{"compound": "Cs2LiVS4", "space_group": "No. 70", "system": "uniaxial [010] strain of +1.2%", "method": "MACE-MPA-0 (machine-learned potential)", "cell volume per atom [A^3/atom]": 33, "experimental value": "unstrained Cs2LiVS4 (Fddd): volume = 29.98 Å³/atom (diffraction)"}
{"compound": "ordered Mg2Ge0.5Si0.5O4", "space_group": "No. 156", "method": "PBEsol", "cell volume per atom [A^3/atom]": 11}
{"compound": "La3Si2", "space_group": "P4/mbm", "method": "PBEsol", "density of electronic states g(E) within roughly 0.2 eV on either side of the Fermi level [states/eV per atom]": 1.118}
{"compound": "In3Sn", "space_group": "No. 65", "system": "biaxially strained by -1.5% in the (010) plane", "method": "r²SCAN", "cell volume per atom [A^3/atom]": 26}
{"compound": "chalcopyrite AgAlS2", "space_group": "I-42d", "method": "PBEsol", "ΔHf [eV atom⁻¹]": -0.8}
{"compound": "B2 cobalt monoaluminide", "method": "r²SCAN", "density of electronic states g(E) within roughly 0.2 eV on either side of the Fermi level [states/eV per atom]": 0.360, "Fermi-surface average of vF [10⁵ m/s]": 3.276}
{"compound": "4H-carborundum", "system": "biaxially strained by +3% in the (0001) plane", "method": "SevenNet-0 (machine-learned potential)", "cell volume per atom [A^3/atom]": 11, "experimental value": "unstrained SiC (24-layer polytype, R3m): volume = 10.37 Å³/atom (diffraction)"}
{"compound": "LiAu2Sb2", "space_group": "No. 139", "system": "1.5 GPa", "method": "PBEsol", "density of electronic states g(E) within roughly 0.2 eV on either side of the Fermi level [states/eV per atom]": 0.316}
{"compound": "Fe3CoPt4Ni4", "space_group": "No. 25", "system": "uniaxial [100] strain of +2%", "method": "PET-OMat-S (machine-learned potential)", "strain energy [meV/atom]": 2.490, "uniaxial stress (tension positive) [GPa]": 3.108}
{"compound": "ordered Ge0.25Si0.75O2", "space_group": "No. 12", "system": "biaxially strained by -0.5% in the (100) plane", "method": "revPBE+D3(BJ)", "directionally averaged hole effective mass (harmonic mean) [m0]": 1.266}
{"compound": "ordered Sn0.25Ge0.625Si0.125", "space_group": "No. 42", "method": "PBEsol", "ΔE vs. I-4 order [meV/atom]": 20.65}
{"compound": "lithium metaniobate (LiNbO3)", "space_group": "No. 12", "method": "PBEsol", "remark": "doubtful", "electron band mass [m0]": 1.46}
{"compound": "IrCo2", "space_group": "No. 15", "system": "biaxially strained by -1.5% in the (001) plane", "method": "PBE", "remark": "doubtful", "net magnetic moment μ [μB/atom]": 1.1}
{"compound": "CrVP2", "space_group": "No. 164", "method": "PET-OMat-S (machine-learned potential)", "elastic stiffness coefficient c44 [GPa]": 221.0, "Voigt-Reuss-Hill Poisson ratio ν_VRH": 0.206, "aggregate compressional wave velocity VP [km s⁻¹]": 8.061, "vt (polycrystal) [km s⁻¹]": 4.905, "Debye temperature (elastic) [K]": 690.4}
{"compound": "beta-cadmium indium selenide", "space_group": "No. 82", "method": "PBE", "cell volume per atom [A^3/atom]": 30}
{"compound": "CaF2-type cobalt disilicide", "system": "biaxially strained by -0.5% in the (111) plane", "method": "GFN1-xTB (tight binding)", "remark": "without LO-TO splitting", "highest-frequency Γ mode without LO–TO splitting [cm-1]": 341}